Simulation summary

[PBEsol] MgSc₂Ti (P4/mmm, #123) (remark: without LO-TO splitting): highest zone-center phonon = 259 cm-1
[AM05] LiLaNCl (R3m): volume = 20 Å³/atom
[HSE06+D3(BJ)] ZrS₃ (P2₁/m, #11) (remark: without LO-TO splitting): highest zone-center phonon = 555 cm-1 [experiment: highest zone-centre phonon = 530 cm⁻¹ (Raman)]
[SCAN+rVV10] Sr₂RuTlO₆ (Fm3̄m, #225) (remark: not the ground state): electron effective mass = 0.25 m_e